r2SCAN run on Al4Cu7Ga in P-1 finished: V/N = 12.7 Å³ per atom
r2SCAN run on Au4BaMg2Zn in R-3m finished: number of 5p electrons per barium atom in filled states = 6.0, DOS-weighted average of E − E_F over occupied Ba 5p states = -13.81 eV, number of 5d electrons per gold atom in filled states = 9.8, DOS-weighted average of E − E_F over occupied Au 5d states = -4.87 eV, number of 3d electrons per zinc atom in filled states = 10, DOS-weighted average of E − E_F over occupied Zn 3d states = -7.83 eV
r²SCAN+rVV10 shifted to the HSE06 gap run on Se2SnSr in Pmn21 finished: n (E ∥ a, λ = 589 nm) = 4.32, refractive index along the b axis at 589 nm = 3.34, real part of the refractive index for E ∥ c at 589 nm = 4.29
r2SCAN run on LiRh3Si2 in P-3m1 finished: L* value = 72, CIE a* = 0.00, b* (CIELAB color) = 0.00, chroma (C*_ab) = 0.00
r²SCAN+rVV10 run on Ge2P2S6 in Pc finished: band-gap shift per unit pressure = -79.5 meV/GPa, calculated dE_g/d ln V = 1.23 eV, calculated volume deformation potential of the minimum direct band gap = 0.89 eV, bulk modulus = 15.4 GPa
r²SCAN+rVV10 run on C16H24MgN2O8 in P-1 finished: nearest-neighbour H–O distance = 1.00 Å, nearest-neighbour H–C distance = 1.08 Å, nearest-neighbour C–O distance = 1.25 Å, nearest-neighbour N–C distance = 1.34 Å, shortest C–C distance = 1.39 Å, nearest-neighbour Mg–O distance = 2.02 Å
r2SCAN run on Ca2MgN in R-3m finished: Mg NQCC (absolute value) = 1.24 MHz, highest pure quadrupole resonance frequency of magnesium = 0.372 MHz, electric field gradient (EFG) V_zz at nitrogen nuclei = 1.43 ×10²¹ V/m², quadrupole asymmetry parameter for nitrogen = 0.00, N NQCC (absolute value) = 0.706 MHz, highest pure quadrupole resonance frequency of nitrogen = 0.529 MHz
r2SCAN run on PtRh3 in Pm-3m finished: absorption cross section per unit volume of a small sphere in water from 400 to 700 nm = 6.9 μm²/μm³, absorption cross section per unit volume of a small sphere in water from 700 to 1350 nm = 1.4 μm²/μm³
r²SCAN+rVV10 shifted to the HSE06 gap run on CsCuCl3 (cesium copper trichloride) in C2/m finished: refractive index n at 32° from [100] (λ = 589 nm) = 1.84, refractive index along the b axis at 589 nm = 1.88, n at 589 nm along the indicatrix axis 35° from the crystallographic c axis = 1.99; vs lab value: CsCuCl3 (P6122): refractive index 1.75 (powder, at 589 nm, in the basal plane, grain immersion)
r²SCAN+rVV10 run on CsDyS2 in R-3m finished: number of 5p electrons per cesium atom in filled states = 5.9, Cs 5p-band center vs. VBM (occupied states) = -8.01 eV, number of 5d electrons per dysprosium atom in filled states = 1.8, number of 3p electrons per sulfur atom in filled states = 4.9, S 3p-band center vs. VBM (occupied states) = -1.40 eV
r2SCAN run on Ca8Cu2Mg in C2/m finished: L* value = 88, CIE a* = -1, b* (CIELAB color) = 8, chroma (C*_ab) = 8
r2SCAN run on Ir2Zn11 in I-43m finished: real part of the dielectric constant at a wavelength of 633 nm = 8.5, optical dielectric constant (imaginary part, 633 nm) = 30
r2SCAN run on ZnAsF5 in C2/c finished: energy above hull (E_hull) = 96 meV atom⁻¹, cohesive energy E_c = 3.56 eV/atom, density = 4.20 g/cc
r²SCAN+rVV10 run on AsLa6Sb5 in C2/m finished: DOS-weighted average of E − E_F over occupied Sb 5p states = -1.61 eV, number of 4s electrons per arsenic atom in filled states = 1.5, DOS-weighted average of E − E_F over occupied As 4s states = -9.81 eV, number of 4p electrons per arsenic atom in filled states = 3.9, DOS-weighted average of E − E_F over occupied As 4p states = -1.80 eV
r2SCAN run on Hf2Zr2Co2In5 in P2/m finished: enthalpy of formation = -0.38 eV/atom
r²SCAN+U run on Ba8CoTi3Si8O32 in P4 finished: N_V (300 K) = 1.1e+20 cm⁻³, energy offset ΔE to the next same-spin valence band = 0.03 eV, energy distance to the opposite-spin VBM = 0.07 eV
r2SCAN run on AlGa2LaPt in Imm2 finished: 11 component of the elastic stiffness tensor in Voigt notation = 153 GPa, 12 component of the elastic stiffness tensor in Voigt notation = 50.4 GPa, 13 component of the elastic stiffness tensor in Voigt notation = 75.4 GPa, 22 component of the elastic stiffness tensor in Voigt notation = 161 GPa, 23 component of the elastic stiffness tensor in Voigt notation = 82.3 GPa, 33 component of the elastic stiffness tensor in Voigt notation = 160 GPa
r2SCAN run on MoNaO8PuSe in I-4 finished: CBM effective mass = 2.30 m0
r2SCAN run on La4O12Ti3 in R-3 finished: E(VB) − E(VB−1) = 0.08 eV
r²SCAN+rVV10 run on C24H26CuO4 in P-1 finished: Cu local moment = 0.64 μB
r2SCAN run on In4Pd15V in P4/mmm finished: number of 5p electrons per indium atom in filled states = 1.9, DOS-weighted average of E − E_F over occupied In 5p states = -3.64 eV
r²SCAN+U run on F5NaORb2V in I4mm finished: Bader partial charge averaged over Rb sites = 0.90 e, Bader partial charge averaged over Na sites = 0.90 e, Bader partial charge averaged over V sites = 2.27 e, Bader partial charge averaged over O sites = -0.99 e, Bader partial charge averaged over F sites = -0.80 e
r²SCAN+rVV10 run on Ag2CuTaTe4 in P-42m finished: K_0 = 27 GPa
r2SCAN run on AlHf6Zn in P4/mmm finished: density of states at the Fermi level with spin-orbit coupling = 0.86 per eV per atom, cohesive energy including spin-orbit coupling = 5.31 eV/atom